Simulation summary

When tetragonal CaPbHf2O6 (P4/mmm) is calculated with SCAN (remark: doubtful: it includes the strain energy of another functional's geometry), the enthalpy of formation is -3.21 eV per atom. We ran PET-OMAD-S (machine-learned potential) on high quartz (SiO2) (+0.5% strain applied along the [11-20] axis) and found that its V/N is 13.9 Å³ per atom. When unstrained SiO2 (P6222) is measured, the volume is 13.23 Å³/atom (diffraction).